First-principles data

With PET-OMat-S (machine-learned potential), we obtain for YCr₅Fe₇ (space group Imm2) (-1% biaxial strain in the (001) plane) a volume of 12.3 Å³ per atom.
With GW (G₀W₀@PBE), we obtain for SiO₂ (space group P6₂22) a theoretical band gap of 8.65 eV. Experimentally, SiO2 (phase not stated) has a band gap of 9.0 eV (indirect).
Calculations on V₃Pb (space group P6₃/mmc) with r²SCAN yield a volume of 16.1 Å³ per atom. In the lab, V3Pb (Pm-3n) shows a volume of 15.04 Å³/atom (diffraction).
With PBE+D3(BJ), we obtain for CdI2-type MgI₂ (+2.4% biaxial strain in the (0001) plane) (remark: without LO-TO splitting) a highest zone-center phonon of 251 cm⁻¹.
With mBJ, we obtain for PbCdS₂ (space group P3m1) an electron effective mass of 0.55 electron masses.
With MACE-MPA-0 (machine-learned potential), we obtain for BiRhO₂S (space group P4mm) a shear modulus (Hill average) of 20.97 GPa, a Young's modulus (Hill average) of 58.70 GPa, an elastic constant C11 of 181.4 GPa, an elastic constant C12 of 70.76 GPa, an elastic constant C13 of 68.87 GPa and an elastic constant C33 of 117.1 GPa.
Calculations on WMoS2Se2 (space group Pm) (+2% biaxial strain in the (001) plane) with LDA (remark: doubtful: it includes the strain energy of another functional's geometry) yield an energy relative to the unstrained cell of 22.67 meV/atom.
Calculations on LaBiAl₂O₆ (space group R32) with SevenNet-l3i5 (machine-learned potential) yield a volume of 11.1 Å³ per atom.
Calculations on BiScO₃ (space group R3c) (on the lattice of BiFeO3) with HSE06 yield a theoretical band gap of 4.13 eV.
With PET-MAD-S 1.6 (machine-learned potential), we obtain for MoRu₂ (space group Fd-3m) a formation energy of 0.34 eV per atom.
Calculations on In3GaSe3S (space group P3m1) (-1% biaxial strain in the (0001) plane) with r2SCAN+D3(BJ) yield a volume of 27.2 Å³ per atom.
With LAK, we obtain for PbGeO₃ (space group Cm) (-2% uniaxial strain along [100]) a theoretical smallest direct gap of 0.859 eV.